DFT results

At the r2SCAN meta-GGA level, Ti2Te (C2/m) shows an electronic DOS in a window of about ±0.4 eV centered on the Fermi energy of 0.908 states/eV per atom. According to DFT (PBEsol), intermetallic NbAu6Ni (P4/mmm) (remark: doubtful: two programs disagree under PBEsol) has an electronic DOS in a window of about ±0.4 eV centered on the Fermi energy of 1.080 states/eV per atom and a maximum local spin moment of 0.650 μB. According to r2SCAN meta-GGA, GaAlNSb (Pm) has an electronic DOS in a window of about ±0.4 eV centered on the Fermi energy of 0.163 states/eV per atom and a relative energy vs. Pmc21 ordering of 24.96 meV atom⁻¹. According to DFT (PBEsol), scandium copper oxide (ScCu7O12) (Im-3) (using the YCu7O12 cell parameters) has an electronic DOS in a window of about ±0.4 eV centered on the Fermi energy of 0.451 states/eV per atom. At the DFT (PBEsol) level, BaPtPb (P213) (remark: doubtful: the average over energy may be far from the value at the Fermi level itself, and can even change the other way) shows an electronic DOS in a window of about ±0.4 eV centered on the Fermi energy of 0.407 states/eV per atom. According to r2SCAN meta-GGA, intermetallic PtMn (P4/mmm) ((100)-plane biaxial strain: +3%, cell clamped out of plane) (remark: doubtful: the run may have ended in a false, metastable or unconverged electronic or spin state) has an electronic DOS in a window of about ±0.4 eV centered on the Fermi energy of 0.350 states/eV per atom. According to BEEF-vdW, hafnium titanium tantalum silicide (Hf3TiTa4Si4) (Amm2) (uniaxial strain ∥ [010]: -3%, transverse dimensions constant) has an electronic DOS in a window of about ±0.4 eV centered on the Fermi energy of 0.497 states/eV per atom, a ΔE vs. the undeformed cell of 19.70 meV atom⁻¹ and a σ (uniaxial, tension positive) of -12.29 GPa. At the HSE06 hybrid DFT level, niobium molybdenum arsenide (NbMoAs4) (P2/m) shows an electronic DOS in a window of about ±0.4 eV centered on the Fermi energy of 0.240 states/eV per atom. According to DFT-LDA, WVSSe2Te (P3m1) (using the WMoSSe2Te cell parameters) has an electronic DOS in a window of about ±0.4 eV centered on the Fermi energy of 0.442 states/eV per atom, a spin polarization near the Fermi level of -7.46 % and a maximum local spin moment of 0.712 μB. According to MS-PBEl, CoPtIr2Ge2Si6 (Pm) has an electronic DOS in a window of about ±0.4 eV centered on the Fermi energy of 0.280 states/eV per atom. According to vdW-DF2, tantalum nickel silicide (Ta2NiSi3) (Fmmm) (using the Zr2NiSi3 cell parameters) has an electronic DOS in a window of about ±0.4 eV centered on the Fermi energy of 0.627 states/eV per atom. At the r2SCAN+D3(BJ)-ATM level, Mg2Hf2SbAs (Cmcm) ((001) biaxial strain, ε = +1%) shows an electronic DOS in a window of about ±0.4 eV centered on the Fermi energy of 0.397 states/eV per atom, a ΔE vs. the undeformed cell of 2.785 meV atom⁻¹ and a direction-averaged in-plane stress σ_ip (positive for tension) of 2.029 GPa. According to DFT (PBEsol), PtO (P42/m) has an electronic DOS in a window of about ±0.4 eV centered on the Fermi energy of 0.374 states/eV per atom. According to HSE06 hybrid DFT, Ag3GeTe4 (Pmn21) has an electronic DOS in a window of about ±0.4 eV centered on the Fermi energy of 0.384 states/eV per atom. At the AM05 level, copper manganese oxide (CuMn2O4) (Fd-3m) (up-up-down-down spin configuration) shows an electronic DOS in a window of about ±0.4 eV centered on the Fermi energy of 0.644 states/eV per atom, a maximum local spin moment of 2.382 μB and an energy difference ΔE with respect to the FM-initialised solution of 96.68 meV per Mn atom. At the r2SCAN meta-GGA level, Cr13CoIr2 (P4/mmm) (on the lattice of Fe13CoIr2) (remark: doubtful) shows an electronic DOS in a window of about ±0.4 eV centered on the Fermi energy of 0.556 states/eV per atom, a spin polarization near the Fermi level of 71.54 %, a Hill-averaged shear modulus G_H of 133.8 GPa, a Young's modulus E in the Hill approximation of 326.0 GPa, a c11 of 341.5 GPa and a c12 of 124.4 GPa. At the OFR2 level, intermetallic Al2Ru (P4/mmm) shows an electronic DOS in a window of about ±0.4 eV centered on the Fermi energy of 0.395 states/eV per atom. At the HSE06 hybrid DFT level, Ta2NbW5 (Fmmm) shows an electronic DOS in a window of about ±0.4 eV centered on the Fermi energy of 0.468 states/eV per atom. According to SCAN+rVV10, strontium nickel oxide (SrNi4O8) (R-3m) has an electronic DOS in a window of about ±0.4 eV centered on the Fermi energy of 0.378 states/eV per atom, a spin polarization near the Fermi level of 17.12 % and a maximum local spin moment of 1.613 μB. At the WC level, intermetallic HfZrPt12In2 (I4/mmm) shows an electronic DOS in a window of about ±0.4 eV centered on the Fermi energy of 0.490 states/eV per atom. At the r2SCAN meta-GGA level, Ge8Bi2AsP3 (Pm) (on the lattice of Sn8Bi2AsP3) shows an electronic DOS in a window of about ±0.4 eV centered on the Fermi energy of 0.331 states/eV per atom. According to DFT (PBEsol), vanadium boride (V5B6) (Cmmm) has an electronic DOS in a window of about ±0.4 eV centered on the Fermi energy of 0.372 states/eV per atom. According to r2SCAN meta-GGA, intermetallic CoPtCuAl3 (Cmmm) has an electronic DOS in a window of about ±0.4 eV centered on the Fermi energy of 0.386 states/eV per atom. At the r2SCAN meta-GGA level, chromium nitride (CrN) (I4/mmm) (uniaxially strained by -2% along [100]) shows an electronic DOS in a window of about ±0.4 eV centered on the Fermi energy of 0.106 states/eV per atom, a maximum local spin moment of 2.516 μB, a ΔE vs. the undeformed cell of 6.203 meV atom⁻¹ and a σ (uniaxial, tension positive) of -10.41 GPa. As measured, unstrained CrN (phase not stated) has an ordered moment of 2.36 μB (for Cr, 4.2 K, low-temperature distorted phase, neutron diffraction). According to PBEsol+SOC, intermetallic VAu4 (C2/m) ((100) biaxial strain, ε = +3%) has an electronic DOS in a window of about ±0.4 eV centered on the Fermi energy of 0.800 states/eV per atom, a maximum local spin moment of 2.068 μB and a max. abs. orbital moment on a single atom of 0.084 μB. In experiments on unstrained VAu4 (I4/m), the ordered moment is 1 μB (for V, pulsed-field magnetization). According to BLYP, titanium niobium silicide (TiNbSi4) (C2/m) ((001) biaxial strain, ε = -1.5%) has an electronic DOS in a window of about ±0.4 eV centered on the Fermi energy of 0.406 states/eV per atom. At the HISS level, Mn2FePt9 (P-3m1) shows an electronic DOS in a window of about ±0.4 eV centered on the Fermi energy of 0.318 states/eV per atom, a spin polarization near the Fermi level of 4.41 % and a maximum local spin moment of 4.396 μB. At the DFT (PBEsol) level, intermetallic Pd8Sn3 (C2/m) (uniaxially strained by +3% along [100]) (remark: doubtful: the average over energy may be far from the value at the Fermi level itself, and can even change the other way) shows an electronic DOS in a window of about ±0.4 eV centered on the Fermi energy of 0.460 states/eV per atom. At the r2SCAN meta-GGA level, tungsten ruthenium iridium oxide (WRuIr2O8) (Cmm2) (uniaxially strained by +3% along [100]) shows an electronic DOS in a window of about ±0.4 eV centered on the Fermi energy of 0.443 states/eV per atom. According to DFT (PBEsol), Mg2TeSe5 (C2/c) has an electronic DOS in a window of about ±0.4 eV centered on the Fermi energy of 0.213 states/eV per atom. According to r2SCAN meta-GGA, intermetallic VCo5Ga6 (Immm) has an electronic DOS in a window of about ±0.4 eV centered on the Fermi energy of 0.449 states/eV per atom, a spin polarization near the Fermi level of 9.68 % and a maximum local spin moment of 1.684 μB. At the WC level, SnGe (Pmma) shows an electronic DOS in a window of about ±0.4 eV centered on the Fermi energy of 0.135 states/eV per atom.